Calculations on CuAu-type NbIr with PBEsol+DMFT yield a largest lasting moment of a d shell in the paramagnet of 0.087 μB, a largest instantaneous moment of a d shell of 1.714 μB and a mass enhancement of the quasiparticles of 1.072.
With BEEF-vdW, we obtain for orthorhombic La$_{2}$Pd$_{2}$ZnHgGa$_{4}$ (space group C222, #21) a density of states within about 0.4 eV of the Fermi level of 0.631 states/eV per atom.
Calculations on trigonal Ga$_{5}$AlN$_{4}$As$_{2}$ (space group P3m1, #156) with HSE yield a computed band gap of 0.00 eV.
With GGA-PBEsol, we obtain for Cs3RbAu4 (space group Pm-3m) a hole mass (harmonic mean over directions) of 0.446 m_e, a shear modulus (Hill average) of 4.30 GPa, a Young's modulus (Hill average) of 11.33 GPa, an elastic constant C11 of 26.01 GPa and an elastic constant C12 of 2.50 GPa.
Calculations on Au3AsTe4 (space group I-42m) (+1.5% biaxial strain in the (001) plane) with GGA-PBEsol yield a lowest optical phonon at the zone centre (negative if imaginary) of 26.59 cm⁻¹.
With HSE, we obtain for Rb2LiIrCl6 (space group I4/m) (remark: doubtful) a mean electron mass of 0.76 electron masses.
With r²SCAN, we obtain for KNaTl2Si2 (space group P4mm) an energy of formation of 0.17 eV per atom.
With r2SCAN+rVV10, we obtain for tetragonal HfNi$_{2}$Si$_{2}$ (space group I4/mmm, #139) a volume of 13.2 Å³ per atom.
With PET-OMat-S (machine-learned potential), we obtain for Ti4Rh3Au5 (space group C2/m) a volume of 16.1 Å³ per atom.
With r2SCAN+SOC, we obtain for CrB-type niobium monoboride an energy of formation of -0.85 eV per atom.
With PBEsol+DMFT, we obtain for AlO₃Ti (space group R-3, No. 148) (under biaxial strain of +0.5% in the (0001) plane) a largest lasting moment of a d shell in the paramagnet of 0.648 μB, a largest instantaneous moment of a d shell of 1.359 μB and a mass enhancement of the quasiparticles of 2.254.
With MS-B86bl, we obtain for BaSr4N2Te2 (space group C2/m) (remark: doubtful) a hole mass (harmonic mean over directions) of 2.031 m_e.
With HSE, we obtain for tetragonal SrYGa$_{4}$ (space group I$\bar{4}$m2, #119) a lowest optical phonon at the zone centre (negative if imaginary) of 60.41 cm⁻¹.
With GGA-PBEsol, we obtain for YAlTe3 (space group P21/m) a shear modulus (Hill average) of 8.59 GPa, a Young's modulus (Hill average) of 22.72 GPa, a Poisson's ratio (Hill average) of 0.323, a longitudinal speed of sound in a polycrystal of 2.610 km/s and a transverse speed of sound in a polycrystal of 1.335 km/s.
With GGA-PBEsol, we obtain for rhombohedral MgCd$_{4}$Se$_{2}$Te$_{3}$ (space group R3m, #160) (at 2 GPa) a lowest optical phonon at the zone centre (negative if imaginary) of 18.73 cm⁻¹.
Calculations on Sn3GeS2Se6 (space group P3m1) with r2SCAN+D3(BJ) yield a lattice constant a of 3.729 Å, a lattice constant c of 24.53 Å, a density of 5.435 g/cm³, a mean distance to the nearest neighbour of 2.632 Å, a shortest distance from Sn to its first shell of neighbours of 2.595 Å and a longest distance from Sn to its first shell of neighbours of 2.686 Å.
Calculations on FeNi5 (space group P4/mmm) with MACE-MPA-0 (machine-learned potential) yield a volume of 11.1 Å³ per atom.
When MnS2 (Pa-3) is measured, the formation enthalpy is -223.9 kJ/mol (298 K). Calculations on trigonal MnS$_{2}$ (manganese disulphide) (space group P$\bar{3}$m1, #164) with RPA@PBEsol (remark: doubtful: it includes the strain energy of another functional's geometry) yield an energy of formation of -0.73 eV per atom.
Calculations on K2FeGeTe4 (space group I-42m) (+0.5% uniaxial strain along [001]) with WC yield a largest spin moment on one atom of 3.148 μB.
With r²SCAN, we obtain for rhombohedral CuGeBiTe (space group R3m, #160) (remark: without LO-TO splitting) a top optical phonon of 224 cm⁻¹.
With r²SCAN, we obtain for trigonal LiSrCuF$_{6}$ (space group P312, #149) (+1.5% uniaxial deformation along [1$\bar{1}$00]) a lowest optical phonon at the zone centre (negative if imaginary) of 83.99 cm⁻¹.
Calculations on tetragonal Ag$_{4}$RhNi (space group I422, #97) with HSE yield an energy of formation of 0.22 eV per atom.
With GGA-PBEsol, we obtain for corundum V2O3 (space group R-3c) (-1% biaxial strain in the (11-20) plane) a net moment of 0.43 μB per atom.
With PET-OMat-S (machine-learned potential), we obtain for orthorhombic AgPdSn (space group Imm2, #44) a shear modulus (Hill average) of 16.17 GPa, a Young's modulus (Hill average) of 45.82 GPa, a Poisson's ratio (Hill average) of 0.417, a longitudinal speed of sound in a polycrystal of 3.388 km/s, a transverse speed of sound in a polycrystal of 1.279 km/s and an elastic Debye temperature of 162.9 K.
Calculations on rhombohedral LiLa$_{2}$FeO$_{6}$ (space group R$\bar{3}$, #148) with r²SCAN (remark: not the ground state) yield a net moment of 0.30 μB per atom.
Calculations on Li2MgIn (space group Fm-3m) with LDA yield an energy of formation of -0.29 eV per atom.
Calculations on Ba6TiO8 (space group Fm-3m) with MVS (remark: doubtful) yield a hole mass (harmonic mean over directions) of 1.124 m_e.
With Stillinger-Weber (force field), we obtain for trigonal Zn$_{2}$Hg$_{2}$SeTe$_{3}$ (space group P3m1, #156) ((10$\bar{1}$0)-plane biaxial strain: -2.4%, cell clamped out of plane) an energy relative to the unstrained cell of 12.10 meV/atom and a mean in-plane stress, positive in tension of -2.881 GPa.
When In (I4/mmm) is measured, the volume is 25.49 Å³/atom (diffraction). Calculations on tetragonal In (indium metal) (space group I4/mmm, #139) with GAM (remark: doubtful) yield a volume of 27.3 Å³ per atom.
With OFR2, we obtain for hexagonal Hf$_{4}$AuSnN$_{2}$ (space group P$\bar{6}$m2, #187) a volume of 15.9 Å³ per atom.
Experiment gives SiC (cubic, beta, F-43m) a formation enthalpy of -65.3 kJ/mol (298.15 K). Calculations on trigonal SiC (carborundum) (space group P3m1, #156) with PET-OMat-S (machine-learned potential) yield an energy of formation of -0.26 eV per atom.
With r²SCAN, we obtain for orthorhombic KTe (dipotassium ditelluride) (space group Pbam, #55) (under biaxial strain of -2.4% in the (001) plane) (remark: without LO-TO splitting) a top optical phonon of 157 cm⁻¹.